formula, space group, theory, remark, energy of formation [eV per atom], experiment
Ti3S3SeTe2, "P31m, no. 157", rev-vdW-DF2, -, -1.2, -
Ca2Au3Si, R-3m, DFT (PBEsol), -, -0.6, -
MgZr3N, Pm-3m, HSE06 hybrid DFT, doubtful: it includes the strain energy of another functional's geometry, -0.8, -
Nb3HfCN3, "P3m1, no. 156", r²SCAN-L, doubtful: it includes the strain energy of another functional's geometry, -1.2, -
SnGaMg2, "I4/mmm, no. 139", HSE06 hybrid DFT, -, -0.1, -
calcium zirconate, "R3c, no. 161", SevenNet-0+D3(BJ) (machine-learned potential), -, -3.4, "CaZrO3 (Pnma): formation enthalpy -1767 kJ/mol (298 K, Kubaschewski's thermochemical tables)"
ordered NI0.5Br0.5Cl, "P-1, no. 2", rVV10, -, -0.3, -
AlCaSr2, "P4/mmm, no. 123", OFR2, -, -0.1, -
TlScLi2S2Se2, "P1, no. 1", HSE06 hybrid DFT, -, -1.2, -
AgLi, "R-3m, no. 166", DFT (PBEsol), -, -0.1, -
VZr3C2N2, "P-6m2, no. 187", PET-OMAD-S (machine-learned potential), -, -1.3, -
GaZn2Pt, "P4/mmm, no. 123", r²SCAN+SOC, -, -0.3, -
NaLi2Se9, Imm2, r2SCAN meta-GGA, -, -0.4, -
lithium hexafluorostannate, "P-31m, no. 162", DFT-LDA, doubtful: it includes the strain energy of another functional's geometry, -3.0, -
V3HfCN3, "Amm2, no. 38", HSE06 hybrid DFT, doubtful: it includes the strain energy of another functional's geometry, -1.1, -
CoLaPoO6, "P312, no. 149", HSE06 hybrid DFT, -, -1.7, -
Y4As3N, Pm-3m, r2SCAN meta-GGA, -, -1.6, -
Cu3CoTi4, "P4mm, no. 99", r²SCAN-L, -, -0.1, -
GaCuI4, "I-4, no. 82", DFT (PBEsol), -, -0.6, -
AsOBr, "P4/nmm, no. 129", HSE06+D3(BJ), -, -0.7, -
K2Na2MgZn3P4, Fmm2, DFT (PBEsol), -, -0.5, -
RbCs5Cl2Br4, "C2/m, no. 12", DFT-LDA, doubtful: it includes the strain energy of another functional's geometry, -2.0, -
SnCd4S2Te3, R3m, rSCAN, doubtful: it includes the strain energy of another functional's geometry, -0.5, -
Cs2BeO2, I4/mmm, r2SCAN meta-GGA, -, -1.9, -